DFT results

(0001) CoNi2Cu2 surface (space group P-3m1, No. 164), 10.2 Å film; r²SCAN; total magnetic moment per atom 0.62 μB/atom
kaliochalcite (KH3Cu2S2O10), neutral vacancy on the O sublattice (V_O) (site 3 of 4), 36-atom cell, from the pure elements; PBEsol; ΔEf 2.72 eV
Ti8Nb2CrSb5 (space group C2); r²SCAN+rVV10+SOC; average DOS within approximately ±0.4 eV of the Fermi level 0.797 states/eV per atom
WMoS2Se2 (space group Pmc21, No. 26), nanosheet, 2 layers; HSE06+D3(BJ); computed min. direct gap 2.008 eV; harmonic mean of the directional hole effective masses 1.064 m0 [measured: WMoS2Se2 (alloy, P63/mmc): optical gap 1.74 eV (nanostructure, UV-Vis absorbance)]